DFT results

## Sb₄As₂Te₃ [P-3m1]
r²SCAN+rVV10 results
heat of formation: -0.04 eV atom⁻¹

## MoNiP₈ [P-31c]
r²SCAN results
atomic volume: 14.8 Å3/atom
measured: volume 14.63 Å³/atom (diffraction)